First-principles data

With DFT-PBEsol, we obtain for orthorhombic GaInSc2N4 (#38) a volume per atom of 13.8 Å³/atom.
With DFT-PBEsol, we obtain for cubic ZnMgK2F6 (#225) a heat of formation of -2.93 eV per atom.
With SevenNet-l3i5 (machine-learned potential), we obtain for monoclinic BiIn2LaTe4 (#10) (biaxial ε_∥ = +1.2%, (001) plane) a lowest optical phonon frequency at Γ (imaginary shown as negative) of 24.89 cm^-1.
Calculations on Rb4MgP2 (R-3m) with DFT-PBEsol yield a calculated minimum direct energy gap of 0.615 eV.
With DFT (r2SCAN), we obtain for orthorhombic ZnBeTe2 (#31) a unit cell dimension a of 4.155 Å, a b-axis length of 8.338 Å, a length of lattice vector c of 5.883 Å, a theoretical density of 5.372 g/cc, an avg. NN distance r_NN of 2.492 Å and a mean separation ⟨d⟩ between tellurium and its 4 closest neighbors of 2.551 Å.
With PBEsol+DMFT, we obtain for trigonal MoTiS3Se (#156) a calculated energy band gap of 0.00 eV.
With hybrid DFT (HSE06), we obtain for In4BP5 (R3m) a volume per atom of 22.9 Å³/atom.
With hybrid DFT (HSE06), we obtain for tetragonal SnCd4Se5 (#139) (-1% uniaxial strain parallel to [110]) a density of electronic states g(E) within roughly 0.2 eV on either side of the Fermi level of 0.102 states/eV per atom, an energy relative to the unstrained structure of 0.718 meV atom⁻¹ and a tension-positive uniaxial stress of -0.925 GPa.
With PET-OMAD-S (machine-learned potential), we obtain for orthorhombic Ga5P4Sb (#44) a lowest optical phonon frequency at Γ (imaginary shown as negative) of 59.11 cm^-1.
Calculations on monoclinic Hf3SrBaSe8 (#8) with vdW-DF-cx (remark: doubtful) yield a m_h* (harmonic average over directions) of 0.726 m_e.
With WC, we obtain for hexagonal TiW4N5 (#187) a volume per atom of 10.0 Å³/atom.
With hybrid DFT (HSE06), we obtain for hexagonal ScTlS2 (#194) a calculated energy band gap of 1.47 eV. Measurements on ScTlS2 (P63/mmc) find a band gap of 1.51 eV (optical).
With DFT (r2SCAN), we obtain for cubic Na3SH (#221) a volume per atom of 16.7 Å³/atom.
Calculations on BaAlGaO4 (P1) with rev-vdW-DF2 (remark: doubtful: it includes the strain energy of another functional's geometry) yield an enthalpy of mixing ΔH_mix from the C2 end members BaAl2O4 and BaGa2O4 of 6.074 meV atom⁻¹.
Calculations on orthorhombic Zn3Co6Mo2Cr (#65) with DFT-PBEsol yield a bulk modulus of 225 GPa.
Calculations on orthorhombic TiHfAl4O10 (#38) with PBE0-1/3 yield a volume per atom of 10.5 Å³/atom.